r²SCAN+rVV10 gives F12Hg4NOSb2 in F-43m, cubic an atomic volume of 14.2 Å³ per atom.
r2SCAN meta-GGA gives Co3Ga3O8 in R-3m, rhombohedral an atomic volume of 10.1 Å³ per atom.
r2SCAN meta-GGA predicts that Bi4Ga4In6O21Sc2 in Cm, monoclinic has an atomic volume of 14.0 Å³ per atom.
rev-vdW-DF2 gives Ge2PdRb6S8 in P-1, triclinic an atomic volume of 30.0 Å³ per atom.
HSE06 hybrid DFT gives c-Si an atomic volume of 20.1 Å³ per atom. When it is measured, the volume is 20.02 Å³/atom (300 K, diffraction).
HSE06 hybrid DFT gives Cu2S4SbTl in C222_1, orthorhombic an atomic volume of 22.1 Å³ per atom.
r2SCAN meta-GGA predicts that GaS3Sc4 in Pm-3m, cubic has an atomic volume of 18.5 Å³ per atom.
HSEsol gives MgTe in Fm-3m an atomic volume of 25.6 Å³ per atom. Measurements on MgTe (P63mc) find a volume of 33.00 Å³/atom (diffraction).
r²SCAN+rVV10 predicts that Sc25Pt4Au21Sn21Sb4 in R3m has an atomic volume of 22.1 Å³ per atom.
r²SCAN+rVV10 predicts that Ta2SbAs in P-6m2 has an atomic volume of 18.9 Å³ per atom.
r2SCAN meta-GGA predicts that MoSiTc in Pnma, orthorhombic has an atomic volume of 14.3 Å³ per atom.
DFT (PBEsol) predicts that CuTe2 in Imm2, orthorhombic has an atomic volume of 28.9 Å³ per atom.
r2SCAN meta-GGA predicts that AgAuGa2Te4 in I-4, tetragonal has an atomic volume of 30.3 Å³ per atom.
r²SCAN+rVV10 predicts that CoF3Sn3 in R3m, rhombohedral has an atomic volume of 17.2 Å³ per atom.
r²SCAN+U predicts that CuO6Pt3 in C2/m, monoclinic has an atomic volume of 11.2 Å³ per atom.
HSE06 hybrid DFT gives MgSnN2 in P21/c an atomic volume of 14.5 Å³ per atom.
r²SCAN+rVV10 gives BeO4S in I-4, tetragonal an atomic volume of 11.3 Å³ per atom. In the lab, it shows a volume of 11.59 Å³/atom (diffraction).
r2SCAN meta-GGA gives Al4GaMo in P6_322, hexagonal an atomic volume of 15.1 Å³ per atom.
r2SCAN meta-GGA predicts that AlFe2V in P4/mmm, tetragonal has an atomic volume of 11.4 Å³ per atom.
r2SCAN meta-GGA predicts that Li8Na4SbSn3 in R3m, rhombohedral has an atomic volume of 20.7 Å³ per atom.
r²SCAN+U predicts that K2BaNiO3 in P4/mmm has an atomic volume of 19.9 Å³ per atom.
r²SCAN+rVV10 gives chalcopyrite GeSb2Zn an atomic volume of 28.1 Å³ per atom.
r²SCAN+rVV10 gives VIrGe in F-43m an atomic volume of 16.1 Å³ per atom.
r2SCAN meta-GGA gives B3Rh4Sr2 in C2, monoclinic an atomic volume of 16.2 Å³ per atom.
r²SCAN+rVV10 predicts that Ba3MgS3Te2 in P-62m, hexagonal has an atomic volume of 30.2 Å³ per atom.
r2SCAN meta-GGA predicts that Fe5CoB2 in Pmmm has an atomic volume of 9.9 Å³ per atom.
r2SCAN meta-GGA predicts that In4RaSe7 in Pc, monoclinic has an atomic volume of 31.4 Å³ per atom.
r2SCAN meta-GGA predicts that GeTeTi in P4/nmm, tetragonal has an atomic volume of 21.7 Å³ per atom.
r2SCAN meta-GGA predicts that B12Ta5Ti in R-3m, rhombohedral has an atomic volume of 9.0 Å³ per atom.
r²SCAN+rVV10 gives Ba2BiH2 in I4/mmm, tetragonal an atomic volume of 27.6 Å³ per atom.
r²SCAN+rVV10 predicts that BaCu2SnTe4 in Ama2 has an atomic volume of 31.6 Å³ per atom.
HSE06 hybrid DFT predicts that O6ScY3 in R-3, rhombohedral has an atomic volume of 14.0 Å³ per atom.